DFT results

Compound  Symmetry  observed  Theory  Remark  Bulk over shear modulus  Longitudinal sound speed [km/s]  Transverse sound speed [km/s]  Mean sound speed [km/s]  Debye temperature [K]  Minimum lattice thermal conductivity [W/(m K)]
Ru2Sc  P63/mmc  -  r²SCAN  metallic, and in good metals electrons carry most of the heat  3.95  5.69  2.48  2.80  329  0.93
La5As4S  Immm  -  r2SCAN+rVV10  metallic, and in good metals electrons carry most of the heat  1.66  4.75  2.75  3.05  297  0.61
Hf4GeN2  Cmcm  -  r²SCAN  metallic, and in good metals electrons carry most of the heat  1.98  5.05  2.77  3.09  374  0.97
VCuCs2S4  Fddd  -  r2SCAN+rVV10  -  2.96  3.03  1.46  1.64  160  0.35
MoNbAgO6  P-31c  -  r²SCAN  -  3.10  4.65  2.21  2.48  315  0.92
Zn3Au4Mn  I4/mmm  -  r²SCAN  metallic, and in good metals electrons carry most of the heat  5.40  3.46  1.33  1.51  179  0.54
SrNa2GeS4  R3c  -  r²SCAN  -  1.78  4.37  2.48  2.76  287  0.63
LaCoPdAs2  P4/nmm  -  r²SCAN  metallic, and in good metals electrons carry most of the heat  2.10  4.98  2.69  3.00  342  0.84
V3SiS6  P63/mcm  -  r²SCAN  -  1.16  6.26  3.97  4.36  511  1.2
SrAs  P-62m  -  r2SCAN+rVV10  -  1.64  4.28  2.48  2.75  262  0.53
N2H8NaAlF6  Fm-3m  -  r²SCAN  -  2.50  5.57  2.85  3.19  472  1.6
HoBi2O4I  P4/mmm  -  r²SCAN  -  1.75  3.87  2.20  2.45  276  0.66
ZnC8O4F4·4H2O  P-1  -  r2SCAN+rVV10  -  1.94  4.65  2.57  2.87  407  1.2
Zn3MgBa2Ge4  P-4m2  -  r²SCAN  metallic, and in good metals electrons carry most of the heat  1.45  4.35  2.60  2.88  305  0.67
TiHf2As3  P-3m1  -  r²SCAN  metallic, and in good metals electrons carry most of the heat  1.65  4.79  2.78  3.08  343  0.81
wurtzite ZnTe  P63mc  ZnTe (F-43m): longitudinal speed of sound 3.8 km/s (298 K), Debye temperature 225 K (from low-temperature elastic constants, on a single crystal)  r2SCAN+rVV10  -  2.10  3.86  2.08  2.32  228  0.48
Pt8Sr2P  Amm2  -  r²SCAN  metallic, and in good metals electrons carry most of the heat  2.55  4.09  2.07  2.32  261  0.65
CuSbTe  C2/m  -  r2SCAN+rVV10  -  2.02  2.65  1.45  1.61  158  0.34
TiNbNiAu  P4mm  -  r²SCAN  metallic, and in good metals electrons carry most of the heat  2.41  5.13  2.65  2.97  355  0.93
SnNi6Sb  P4/mmm  -  r²SCAN  metallic, and in good metals electrons carry most of the heat  2.22  5.54  2.94  3.29  421  1.2
TlV5S8  Cm  -  r²SCAN  -  1.63  5.10  2.96  3.29  371  0.88
Ga3CuPd4Sr2  P-4m2  -  r²SCAN  metallic, and in good metals electrons carry most of the heat  4.80  3.91  1.58  1.79  198  0.54
C12H28N6NiO6  P-1  -  r2SCAN+rVV10  -  2.06  4.09  2.22  2.48  373  1.2
Tl2Zn(H2P2O7)2·2H2O  P-1  -  r²SCAN  -  2.08  3.16  1.71  1.91  249  0.70
RhVHf2  P4/mmm  -  r²SCAN  metallic, and in good metals electrons carry most of the heat  2.80  4.21  2.07  2.32  265  0.68
Ga9Pd2Yb3  Immm  -  r²SCAN  metallic, and in good metals electrons carry most of the heat  1.58  4.24  2.48  2.75  313  0.75
AlZr2Si  P21/m  -  r²SCAN  metallic, and in good metals electrons carry most of the heat  1.60  6.69  3.91  4.33  485  1.1
In3Zn3Hf2  Pmmm  -  r²SCAN  metallic, and in good metals electrons carry most of the heat  1.66  4.30  2.49  2.76  310  0.73
CuLiO  I4/mmm  -  r²SCAN  -  2.24  5.47  2.89  3.23  430  1.2
FeLi2Br4  Cmmm  -  r2SCAN+U  -  1.63  3.23  1.88  2.08  217  0.47
Ti2CoRh  P4/mmm  -  r²SCAN  metallic, and in good metals electrons carry most of the heat  2.35  6.16  3.21  3.59  443  1.2
Pd7Y3  C2/m  -  r²SCAN  metallic, and in good metals electrons carry most of the heat  2.72  4.42  2.19  2.46  280  0.71